Calculated properties

We ran r²SCAN on Ta (space group Im-3m) (+1% biaxial strain in the (001) plane) and found that its intrinsic resistivity at 300 K is 15 micro-ohm cm. Experimentally, unstrained Ta (Im-3m) has a resistivity of 12.4 μΩ cm (bulk).

When delta-HfN is calculated with GGA-PBEsol, the intrinsic resistivity at 300 K is 11 micro-ohm cm. Experimentally, it has a resistivity of 33 μΩ cm (cubic, 298 K).

When Li (space group Im-3m) is calculated with GGA-PBEsol, the intrinsic resistivity at 300 K is 11 micro-ohm cm. In the lab, Li (Im-3m) shows a resistivity of 9.3 μΩ cm (293 K).

When B2 TiRu (space group Pm-3m) (at 1.5 GPa) is calculated with r²SCAN, the intrinsic resistivity at 300 K is 5 micro-ohm cm.

When Nb2W2CN (space group P4mm) is calculated with r²SCAN, the intrinsic resistivity at 300 K is 23 micro-ohm cm.

When the Ta-Mo compound Ta2Mo3 (space group R-3m) is calculated with GGA-PBEsol, the intrinsic resistivity at 300 K is 6 micro-ohm cm. In experiments on Mo0.6Ta0.4 (alloy, Im-3m), the resistivity is 21.2 μΩ cm (273 K, dc four-probe).

We ran GGA-PBEsol on iridium oxide (IrO2) (space group P42/mnm) (-1.2% biaxial strain in the (001) plane) and found that its intrinsic resistivity at 300 K is 8 micro-ohm cm. In experiments on unstrained IrO2 (rutile, P42/mnm), the resistivity is 49 μΩ cm (300 K).

We ran GGA-PBEsol on HfSi2 (space group Fddd) and found that its intrinsic resistivity at 300 K is 11 micro-ohm cm. Measurements on HfSi2 (orthorhombic, Cmcm) find a resistivity of 60 μΩ cm (298 K).

When the Co-Rh-Al compound CoRhAl3 (space group P3m1) is calculated with GGA-PBEsol, the intrinsic resistivity at 300 K is 19 micro-ohm cm.

We ran GGA-PBEsol on lanthanum aluminum silicide (LaAlSi) (space group P-6m2) (remark: doubtful) and found that its intrinsic resistivity at 300 K is 36 micro-ohm cm.

When AlB2-type ScB2 (+1.6% biaxial strain in the (10-10) plane, other dimensions held) is calculated with r²SCAN, the intrinsic resistivity at 300 K is 10 micro-ohm cm. In experiments on unstrained ScB2 (P6/mmm), the resistivity is 55 μΩ cm.

We ran GGA-PBEsol on Hf2Ni (space group I4/mcm) and found that its intrinsic resistivity at 300 K is 115 micro-ohm cm.

We ran GGA-PBEsol on the Ag-Al compound AgAl (space group Pmmn) and found that its intrinsic resistivity at 300 K is 6 micro-ohm cm.

We ran GGA-PBEsol on hexagonal Ni3N and found that its intrinsic resistivity at 300 K is 26 micro-ohm cm. Measurements on Ni3N (hexagonal, P6322) find a resistivity of 75 μΩ cm.

When nickel silicide (NiSi2) (space group Fm-3m) (-2.25% uniaxial strain along [001], other dimensions held) is calculated with r²SCAN, the intrinsic resistivity at 300 K is 11 micro-ohm cm. In the lab, unstrained NiSi2 (Fm-3m) shows a resistivity of 50 μΩ cm (295 K).

We ran r²SCAN on cubic perovskite ScRh3B and found that its intrinsic resistivity at 300 K is 28 micro-ohm cm.

When L10 TiGa (space group P4/mmm) is calculated with GGA-PBEsol, the intrinsic resistivity at 300 K is 16 micro-ohm cm.

We ran GGA-PBEsol on CrB-type YSi (space group Cmcm) and found that its intrinsic resistivity at 300 K is 23 micro-ohm cm. As measured, it has a resistivity of 51 μΩ cm (293 K).

When Ti2CN (space group P4/mmm) is calculated with r²SCAN, the intrinsic resistivity at 300 K is 16 micro-ohm cm.

We ran GGA-PBEsol on strontium cadmium silicide (SrCdSi) (space group P-6m2) and found that its intrinsic resistivity at 300 K is 59 micro-ohm cm.

We ran GGA-PBEsol on L10 NiCu (space group P4/mmm) and found that its intrinsic resistivity at 300 K is 4 micro-ohm cm.

When the Ta-Rh-Co-Al compound TaRhCoAl (space group P4mm) is calculated with r²SCAN, the intrinsic resistivity at 300 K is 18 micro-ohm cm.

We ran GGA-PBEsol on hcp Ba (remark: doubtful) and found that its intrinsic resistivity at 300 K is 64 micro-ohm cm. Experimentally, Ba (Im-3m) has a resistivity of 34 μΩ cm (298 K).

We ran GGA-PBEsol on hcp Y (space group P63/mmc) (at 4.5 GPa) and found that its intrinsic resistivity at 300 K is 53 micro-ohm cm. In experiments on Y (hcp, P63/mmc) at ambient pressure, the resistivity is 59.6 μΩ cm (298 K).